{"formula": "willemite-II Si3N4", "sg": "I-43d", "case": "15 GPa", "xc": "DFT-LDA", "calculated minimum vertical band gap [eV]": 4.323, "experiment": "Si3N4 (cubic spinel, Fd-3m) at ambient pressure: band gap = 4.8 eV (powder, soft X-ray absorption and emission spectroscopy)"}